Q: What does isotropic Eliashberg theory in PBEsol give for AuPtPdH (I4mm)?
A: The superconducting temperature by isotropic Eliashberg theory is 0.0 K.

Task: estimate the isotropic Eliashberg theory in r2SCAN result for CuPdLiSi (F-43m).
Answer: superconducting temperature by isotropic Eliashberg theory 0.7 K

Task: estimate the isotropic Eliashberg theory in PBEsol result for PdNiLu2 (Fm-3m).
Answer: superconducting temperature by isotropic Eliashberg theory 0.0 K

Q: What does isotropic Eliashberg theory in PBEsol give for Ta3Re3Si2B (P-62m)?
A: The superconducting temperature by isotropic Eliashberg theory is 2.9 K.

Q: What does isotropic Eliashberg theory in PBEsol give for MgTa3C4 (Pm-3m)?
A: The superconducting temperature by isotropic Eliashberg theory is 4.3 K.

Q: What does isotropic Eliashberg theory in PBEsol give for Yb2IrIn8 (P4/mmm)?
A: The superconducting temperature by isotropic Eliashberg theory is 0.0 K.

Task: estimate the isotropic Eliashberg theory in PBEsol result for ZnBeSc2 (Fm-3m).
Answer: superconducting temperature by isotropic Eliashberg theory 0.3 K

Task: estimate the isotropic Eliashberg theory in PBEsol result for 1T-PtSe2 (P-3m1).
Answer: superconducting temperature by isotropic Eliashberg theory 0.0 K

Task: estimate the isotropic Eliashberg theory in PBEsol result for Au2SrSi2 (I4/mmm).
Answer: superconducting temperature by isotropic Eliashberg theory 0.3 K

Q: What does isotropic Eliashberg theory in PBEsol give for AlPd2Ti2 (I4/mmm)?
A: The superconducting temperature by isotropic Eliashberg theory is 0.2 K.

Q: What does isotropic Eliashberg theory in PBEsol give for CdPd2Sr2 (Immm)?
A: The superconducting temperature by isotropic Eliashberg theory is 0.0 K.

Task: estimate the isotropic Eliashberg theory in PBEsol result for LuGe3 (Cmcm).
Answer: superconducting temperature by isotropic Eliashberg theory 1.2 K

Task: estimate the isotropic Eliashberg theory in PBEsol result for Ti3O (P-31m).
Answer: superconducting temperature by isotropic Eliashberg theory 1.3 K

Q: What does isotropic Eliashberg theory in PBEsol give for BeTcZrLu (P4mm)?
A: The superconducting temperature by isotropic Eliashberg theory is 1.3 K.

Task: estimate the isotropic Eliashberg theory in PBEsol result for shandite-type Pb2Rh3Se2.
Answer: superconducting temperature by isotropic Eliashberg theory 0.5 K

Task: estimate the isotropic Eliashberg theory in PBEsol result for Ga2RhLi (Fm-3m).
Answer: superconducting temperature by isotropic Eliashberg theory 3.5 K
As measured, it has a superconducting temperature of 2.4 K (by heat capacity and magnetic susceptibility, on a polycrystal).

Q: What does isotropic Eliashberg theory in PBEsol give for InHgRh3S2 (R-3m)?
A: The superconducting temperature by isotropic Eliashberg theory is 0.3 K.

Task: estimate the isotropic Eliashberg theory in PBEsol result for HfTiN2 (R-3m).
Answer: superconducting temperature by isotropic Eliashberg theory 7.8 K

Q: What does isotropic Eliashberg theory in PBEsol give for Zr6N (P-31m)?
A: The superconducting temperature by isotropic Eliashberg theory is 7.2 K.

Q: What does isotropic Eliashberg theory in r2SCAN give for Nb2TiCN2 (P-3m1)?
A: The superconducting temperature by isotropic Eliashberg theory is 26.1 K.

Task: estimate the isotropic Eliashberg theory in r2SCAN result for PdCaSi3 (Cmm2).
Answer: superconducting temperature by isotropic Eliashberg theory 1.6 K

Task: estimate the isotropic Eliashberg theory in PBEsol result for AuYb (Pm-3m).
Answer: superconducting temperature by isotropic Eliashberg theory 0.0 K

Task: estimate the isotropic Eliashberg theory in PBEsol result for CdBa (Pm-3m).
Answer: superconducting temperature by isotropic Eliashberg theory 0.2 K

Q: What does isotropic Eliashberg theory in PBEsol give for ThSb (Fm-3m)?
A: The superconducting temperature by isotropic Eliashberg theory is 0.0 K.

Task: estimate the isotropic Eliashberg theory in PBEsol result for CdY3O (Pm-3m).
Answer: superconducting temperature by isotropic Eliashberg theory 0.0 K

Task: estimate the isotropic Eliashberg theory in PBEsol result for Re4V3Si (Im-3m).
Answer: superconducting temperature by isotropic Eliashberg theory 0.0 K

Q: What does isotropic Eliashberg theory in PBEsol give for Al4Sr3Si2 (P-3m1)?
A: The superconducting temperature by isotropic Eliashberg theory is 1.9 K.

Task: estimate the isotropic Eliashberg theory in PBEsol result for InHgNb3Ti3 (P4mm).
Answer: superconducting temperature by isotropic Eliashberg theory 0.5 K

Q: What does isotropic Eliashberg theory in PBEsol give for cuprostibite (dicopper antimonide)?
A: The superconducting temperature by isotropic Eliashberg theory is 0.0 K.
In experiments on Cu2Sb (P4/nmm), the superconducting temperature is 0.085 K (roughly).

Task: estimate the isotropic Eliashberg theory in PBEsol result for BeScSi (P63/mmc).
Answer: superconducting temperature by isotropic Eliashberg theory 0.2 K

Q: What does isotropic Eliashberg theory in PBEsol give for Al3ZnCa (I4mm)?
A: The superconducting temperature by isotropic Eliashberg theory is 0.0 K.

Q: What does isotropic Eliashberg theory in PBEsol give for CaCuSi (P63/mmc)?
A: The superconducting temperature by isotropic Eliashberg theory is 0.8 K.